Simulation summary

| Formula | Symmetry | Functional | Remark | Bulk modulus [GPa] | observed |
|---|---|---|---|---|---|
| beta-titanium | - | MEAM (force field) | doubtful: the cell is unstable against strain in DFT | 114 | bulk modulus 89.6 GPa (β, adiabatic, just above the α-β transformation temperature) |
| ZnCNi₃ | Pm-3m | DFT (PBE) | - | 203 | - |
| In₆Al₂N₇Sb | Cm | PET-OMat-S (machine-learned potential) | - | 97 | - |
| ordered In₀.₅Al₀.₅N | P4/mmm | MACE-MPA-0 (machine-learned potential) | - | 217 | - |
| AgHgClBr | P3m1 | PET-OMat-S (machine-learned potential) | - | 19 | - |
| scandium tantalate (ScTaO₄) | Cmmm | DFT (PBEsol) | - | 203 | - |
| zirconium disulfide (ZrS₂) | P2₁/c | DFT (PBEsol) | - | 70 | ZrS2 (P-3m1): bulk modulus 32.7 GPa (powder, synchrotron XRD without pressure medium) |
| AlNiCu | P3m1 | SevenNet-0 (machine-learned potential) | - | 146 | - |
| hexagonal-diamond germanium | P6₃/mmc | DFT (PBE) | - | 60 | Ge (Fd-3m): bulk modulus 77.2 GPa |
| ordered Si₀.₆₂₅Ge₀.₃₇₅ | P-43m | SevenNet-0 (machine-learned potential) | - | 78 | - |
| Ti₃Si₃N₈ | P-6 | DFT (PBE) | - | 179 | - |
| NbN | Fm-3m | DFT (PBEsol) | - | 337 | bulk modulus 319 GPa (on a polycrystal) |